Computed values

Calculations on W4Ti [R-3m] with DFT (PBEsol) yield a ρ_0λ within the basal plane of 10.27 10⁻¹⁶ Ω m², a product of resistivity and electron mean free path along the c direction of 14.21 10⁻¹⁶ Ω m², a Voigt-Reuss-Hill Poisson ratio ν_VRH of 0.313, a polycrystalline P-wave velocity of 5.096 km s⁻¹, a polycrystalline shear wave velocity of 2.658 km s⁻¹ and a Θ_D (elastic) of 354.7 K.

Calculations on MoRu3 [P-6m2] with DFT (r2SCAN) yield a ρ_0λ within the basal plane of 5.245 10⁻¹⁶ Ω m² and a product of resistivity and electron mean free path along the c direction of 6.532 10⁻¹⁶ Ω m².

Calculations on Li2RhAl [F-43m] (same cell size and shape as Li2RhGa) with SCAN yield a N(E) within ~0.2 eV of E_F of 0.307 states/eV per atom and a Fermi-surface average of v_F of 8.322 10⁵ m/s.

When InN (P63mc) is measured, the band gap is 0.7 eV (wurtzite, 298 K, approximate). With HSEsol, we obtain for InN a calculated E_gap of 0.68 eV.

Experimentally, SiO2 (amorphous, fused silica) at ambient pressure has a bulk modulus of 37 GPa (298 K, adiabatic). With DFT (PBEsol), we obtain for β-cristobalite SiO2 [I-42d] (at 2 GPa) a compression modulus of 29 GPa.

With DFT (r2SCAN), we obtain for Si2GeSn [Fmm2] (under uniaxial strain of -1.5% in the [010] direction, other dimensions fixed) (remark: doubtful: the gap is so narrow that the bands may be crossed or inverted) a calculated E_g (direct) of 0.238 eV.

Calculations on HfTaCu2 [P-6m2] with r2SCAN+SOC yield a volume of 16.0 Å3/atom.

Calculations on rock-salt BaTe [Fm-3m] (-0.75% uniaxial strain along [001]) with PBE+D3(BJ) yield an energy relative to the unstrained structure of 0.605 meV atom⁻¹ and a uniaxial tensile stress (negative in compression) of -0.604 GPa.

Calculations on PdSe [P42/mmc] with DFT (PBEsol) yield a lowest optical phonon frequency at Γ (imaginary shown as negative) of 87.86 1/cm.

Calculations on CaAg3 [Pm-3m] with PET-OMAD-S (machine-learned potential) yield a compression modulus of 65 GPa.

With hybrid DFT (HSE06), we obtain for Cs2SeCl6 [Fm-3m] a calculated E_gap of 3.38 eV.

In experiments on LiAsO3 (R-3), the volume is 9.48 Å³/atom (diffraction). With SevenNet-l3i5+D3(BJ) (machine-learned potential), we obtain for LiAsO3 [R-3c] a volume of 10.8 Å3/atom.